Simulation summary

Within PBE0@PBE, O3I [P-1] is found to have a calculated band gap of 3.86 eV.
Within LDA, ordered Sc0.75Al0.25N [Pm-3m] is found to have a volume of 10.4 Å³/atom.
As1 Ba2 Br2 K1 [Amm2] was studied in RPBE+D3, where its calculated band gap equals 1.36 eV.
Within r²SCAN, carbon substituting for nitrogen (C_N) in Hf3 N1 Zn1 [Cmcm] (1 out of 6) is found to have a lattice constant a of 3.317 Å, a lattice constant b of 11.24 Å, a lattice constant c of 8.795 Å, a mean distance from the doped site to its 6 nearest neighbours of 2.259 Å and a change in volume per atom of 0.601 %.
Indium substituting for germanium (In_Ge) (site 6 of 8) in Ge2 Si1 [P3m1] (with 12.5% indium) was studied in PBE, where its lattice constant a equals 4.028 Å, its lattice constant c equals 20.09 Å, its mean distance from the doped site to its 4 nearest neighbours equals 2.624 Å and its change in volume per atom equals 3.808 %.
A freestanding sheet of ordered Na0.5Li0.5NbBr6 [Pc] (1 monolayer) was studied in PBE, where its hole mass (harmonic mean over directions) equals 1.619 m_e.
Ge2 Ni1 Pt1 (010) [P21/m] (3.6 Å thick film) was studied in PBE, where its density of states within about 0.2 eV of the Fermi level equals 0.500 states/eV per atom.
Within r²SCAN, a neutral Se vacancy (site 4 of 4) in TaNb3Se8 [P2/m] (24-atom cell) is found to have a mean outward shift of the defect site's first shell of neighbours of 0.344 Å and a largest shift of a host atom of 0.418 Å.
Within PBEsol, Sn1 Te1 Zr1 [P4/nmm] (remark: doubtful) is found to have a density of states within about 0.2 eV of the Fermi level of 0.210 states/eV per atom.
Measurements on O4 Ta1 Y1 (M' monoclinic, P2/c) find a formation enthalpy of -2067 kJ/mol (powder, 298 K, oxide melt solution calorimetry with literature oxide enthalpies). Within LAK, O4 Ta1 Y1 [P21] (remark: doubtful: it includes the strain energy of another functional's geometry) is found to have a formation energy of -3.55 eV/atom.
In the lab, As1 Lu1 O4 (I41/amd) shows a = 6.949, c = 6.227 Å (diffraction). As1 Lu1 O4 [I41/amd] was studied in PBEsol, where its lattice constant a equals 6.956 Å and its lattice constant c equals 6.222 Å.
Within PBEsol, Ni5 Y1 [P6/mmm] is found to have a net magnetic moment of 0.23 μB/atom.
Within r²SCAN, cadmium substituting for antimony (Cd_Sb) (next to 6 Se) in Ge1 Sb2 Se2 Te2 [R3m] (1 out of 8) (remark: doubtful: it includes the strain energy of another functional's geometry) is found to have a substitution energy of -0.92 eV.
Within PBE, antimony substituting for bismuth (Sb_Bi) in half-Heusler YPtBi (1 out of 8) is found to have a calculated gap between filled and empty levels of 0.000 eV.
Within PBE, carbon substituting for nitrogen (C_N) (next to 3 Si) in Hf3 N8 Si3 [R3] (1 out of 16) is found to have a calculated widest gap near the Fermi level of 1.525 eV and a calculated gap between filled and empty levels of 0.970 eV.
When Fe2P (P-62m) is measured, the ordered moment is 0.92 μB (single crystal, for Fe, 77 K, polarized neutron diffraction at liquid-nitrogen temperature). Within r²SCAN+rVV10, Fe2P [P-62m] is found to have a largest spin moment on one atom of 2.432 μB.
ordered Mg0.5Cd0.5Se [R-3m] was studied in SevenNet-0 (machine-learned potential), where its formation energy equals -0.83 eV/atom.
Within AM05, V substituting for W in WSiC2 [R3m] (1 in 7) (remark: doubtful: it includes the strain energy of another functional's geometry) is found to have a substitution energy of -0.87 eV.
Within PBE, zirconium substituting for strontium (Zr_Sr) in C14 SrMg2 [P63/mmc] (with 8.33% zirconium) is found to have a lattice constant a of 6.394 Å, a lattice constant c of 10.31 Å, a mean distance from the doped site to its 16 nearest neighbours of 3.656 Å and a change in volume per atom of -2.994 %.
A (110) film of BP (about 8 Å thick, with N for the outermost P) was studied in PBE+D3, where its electron affinity equals 4.53 eV.
Within PBEsol, O4 Si1 Ti1 [Cmmm] is found to have a bulk modulus of 256 GPa.
In the lab, GeO2 (P3121) shows a band gap of 6.6 eV (hexagonal, quartz type). alpha-quartz GeO2 was studied in HSE06@PBE, where its calculated widest gap near the Fermi level equals 5.276 eV and its calculated gap between filled and empty levels equals 5.276 eV.
Within SevenNet-l3i5 (machine-learned potential), arsenic substituting for selenium (As_Se) (next to 1 Mg and 3 Zn) in ordered Mg0.5Zn0.5Se [P3m1] (1 out of 18) is found to have a substitution energy of 1.57 eV.
ordered In0.8Al0.2As [R3m] was studied in PBE, where its volume equals 28.4 Å³/atom.